How well do first-principles methods describe Tb2O(SeO3)2 (P42/ncm)?

### Volume
| source | value | notes |
|---|---|---|
| r2SCAN meta-GGA | 13.32 Å³/atom | calculated |
| experiment | 13.43 Å³/atom | diffraction |